{"compound": "rock-salt HfC", "space_group": "Fm-3m", "system": "(001) surface, 18.6 Å film", "method": "GGA-PBE", "theoretical energy gap [eV]": 0.00}
{"compound": "Cl1 Fe1 P1", "space_group": "Pmn2_1", "method": "HSE", "theoretical energy gap [eV]": 2.19}
{"compound": "Al1 Ga1 N2", "space_group": "Cm", "method": "HSE06@PBE", "theoretical energy gap [eV]": 4.15}
{"compound": "MoSSe", "space_group": "P3m1", "system": "sheet, 1 layer", "method": "LDA (VWN)", "theoretical energy gap [eV]": 1.68, "observed": "MoSSe (P3m1): band gap = 1.96 eV (film, 1 layer, 13 K, scanning tunnelling spectroscopy)"}
{"compound": "Cl1 Cu1", "system": "(110)-oriented film, thickness: approx. 9 Å", "method": "WC", "theoretical energy gap [eV]": 1.14}
{"compound": "C1 Si1", "space_group": "P-6m2", "system": "atomically thin sheet, 3-layer", "method": "HSE", "theoretical energy gap [eV]": 2.84, "observed": "bulk C1 Si1 (4H, P63mc): band gap = 3.23 eV (approximate)"}
{"compound": "Hg1 Se2 Zn1", "space_group": "P3m1", "system": "(11-20) face, 6.2 Å thick film", "method": "HSE", "theoretical energy gap [eV]": 2.36}
{"compound": "Hf2SnS3Se3", "system": "sheet", "method": "HSE", "theoretical energy gap [eV]": 1.27}
{"compound": "Ge1 Se1 Sn2 Te2", "space_group": "P3m1", "system": "(11-20) face, 4.3 Å thick film", "method": "GGA-PBEsol", "theoretical energy gap [eV]": 0.76}
{"compound": "LaI2", "space_group": "I4/mmm", "system": "sheet, 1 layer", "method": "PBE+D3(BJ)", "theoretical energy gap [eV]": 0.00, "observed": "bulk LaI2 (I4/mmm): band gap = 0 eV (metallic, no gap)"}
{"compound": "costibite CoSbS", "space_group": "Pmn2_1", "system": "(100) face, 3.6 Å thick film", "method": "r²SCAN", "theoretical energy gap [eV]": 0.33, "observed": "bulk CoSbS (Pbca): band gap = 0.69 eV (polycrystal, Arrhenius slope of the intrinsic resistivity above 700 K)"}
{"compound": "Li1 Na1 Nb1 O6 Ta1", "space_group": "R3", "method": "HSE", "theoretical energy gap [eV]": 4.41}
{"compound": "t-HfO2", "system": "(100) face, 3.5 Å thick film", "method": "HSE06@PBE", "theoretical energy gap [eV]": 5.70, "observed": "bulk HfO2 (phase not stated): band gap = 5.8 eV (approximate)"}
{"compound": "C54-TiSi2", "system": "(100) face, 9.5 Å thick film", "method": "r2SCAN+D3(BJ)", "theoretical energy gap [eV]": 0.00, "observed": "bulk TiSi2 (Fddd): band gap = 0 eV (a metal, no gap)"}
{"compound": "CdI2-type HfSe2", "system": "atomically thin sheet, 2-layer", "method": "HSE06@PBE", "theoretical energy gap [eV]": 1.20, "observed": "bulk HfSe2 (CdI2-type layered hexagonal, P-3m1): band gap = 1.22 eV (single crystal, 300 K, optical absorption)"}
{"compound": "Cu2GaAlO4", "space_group": "Pnnm", "system": "(001) surface, 5.8 Å film", "method": "LAK", "theoretical energy gap [eV]": 1.39, "observed": "bulk CuAl0.5Ga0.5O2 (alloy, R-3m): band gap = 2.84 eV (optical absorption)"}